{"compound": "C12H10CuIN4", "space_group": "P-1", "method": "r2SCAN+rVV10", "E_form [eV per atom]": 0.00}
{"compound": "CaAg", "space_group": "Pm-3m", "method": "r2SCAN meta-GGA", "E_form [eV per atom]": -0.28, "experimental value": "CaAg (alpha-TlI type, Cmcm): formation enthalpy -56 kJ/mol (solution calorimetry)"}